With r²SCAN+rVV10, we obtain for orthorhombic CsTlPb2Cl6 (space group Amm2) a theoretical energy band gap of 2.82 eV.
Calculations on C8H4N16O2 (space group P21/c) with HSE06 yield a theoretical energy band gap of 2.80 eV.
With r2SCAN, we obtain for trigonal Ba3MgTe2O9 (space group P-3m1) an absorptive part of the interband relative permittivity at 0.5 eV of 9.9, an absorptive part of the interband relative permittivity at 0.75 eV of 7.9, an absorptive part of the interband relative permittivity at 1 eV of 8.8, an absorptive part of the interband relative permittivity at 1.25 eV of 9.6, an absorptive part of the interband relative permittivity at 1.5 eV of 3.1 and an absorptive part of the interband relative permittivity at 2 eV of 1.0.
Calculations on EuCN2 (space group Pnma) with r2SCAN yield a europium site moment of 6.74 μB.
Calculations on cubic Ti4Rh2N (space group Fd-3m) with r2SCAN yield a nearest-neighbour Ti–N distance of 2.14 Å and a nearest-neighbour Ti–Rh distance of 2.54 Å.
With r2SCAN, we obtain for tetragonal HfZr3Cu2 (space group P4mm) (remark: metallic, and in good metals electrons carry most of the heat) a Wiedemann–Franz estimate of κe at room temperature of 21 W m⁻¹ K⁻¹, a ratio of bulk modulus to shear modulus of 2.29, a vl of 4.70 km s⁻¹, a S-wave velocity VS of 2.47 km s⁻¹, an average speed of sound of 2.76 km s⁻¹, a Debye temperature TD of 307 K and an amorphous limit of the lattice thermal conductivity of 0.75 W m⁻¹ K⁻¹.
With r²SCAN + spin-orbit coupling, we obtain for C9H9N3O4 (space group P-1) a spin splitting of the valence band of 0.00 meV, a spin-splitting parameter α of the valence band of 0.00 eV Å, a CB spin splitting of 0.00 meV and a conduction band spin splitting parameter αc of 0.00 eV Å.
With r2SCAN, we obtain for Y4GePS2 (space group P2/m) an absorptive part of the interband relative permittivity at 3 eV of 7.5 and an absorptive part of the interband relative permittivity at 5 eV of 6.8.
With r2SCAN, we obtain for monoclinic CoFeS4 (space group P2/m) a logarithmic derivative of the magnetic moment with respect to volume of 1.67 and a bulk modulus of 134 GPa.
With r²SCAN+rVV10, we obtain for rhombohedral Mg3CdBr8 (space group R-3m) a principal EFG component Vzz at the Mg site of 0.147 ×10²¹ V/m², an electric field gradient asymmetry η at the magnesium nucleus of 0.82, an absolute value of the nuclear quadrupole coupling constant of magnesium of 0.709 MHz, a highest Mg NQR frequency of 0.193 MHz, a principal EFG component Vzz at the Cd site of 1.09 ×10²¹ V/m² and an electric field gradient asymmetry η at the cadmium nucleus of 0.00.
Calculations on rhombohedral ZrTa2Ir2Ga2 (space group R-3m) with r2SCAN yield a theoretical Eg (with SOC) of 0.00 eV.
With r²SCAN+rVV10 shifted to the HSE06 gap, we obtain for tetragonal BaAgTeF (space group P4/nmm) a theoretical absorption onset relative to the band gap of 0.05 eV, an E_onset (direct absorption, α = 10/μm) of 3.38 eV, an α_dir(589 nm) of 0.00 per μm and a theoretical maximum power conversion efficiency of a 0.5 μm thick solar cell from direct absorption of 10.6 %.
With r2SCAN, we obtain for BiMg2IrO8 (space group Cmmm) a formation enthalpy of -1.47 eV per atom.
With r2SCAN, we obtain for orthorhombic PrAgAs2 (space group Pnma) a mean Bader atomic volume of praseodymium of 20.4 Å^3, a mean Bader atomic volume of silver of 18.2 Å^3 and a mean Bader atomic volume of arsenic of 25.2 Å^3.
Calculations on TiWC2 (space group R-3m) with r2SCAN yield a 400–700 nm absorption cross section per volume of a sphere in water in the small-particle limit of 16 μm²/μm³ and a 700–1350 nm absorption cross section per volume of a sphere in water in the small-particle limit of 5.7 μm²/μm³.
With HSE06, we obtain for cesium bismuth bromide perovskite a theoretical lowest direct bandgap of 3.14 eV, a theoretical Eg (with SOC) of 2.23 eV and a theoretical lowest direct bandgap including spin-orbit interaction of 2.40 eV. When it is measured, the band gap is 2.59 eV (undoped) and the optical gap is 2.58 eV (layered vacancy-ordered triple perovskite, powder, 300 K, diffuse reflectance).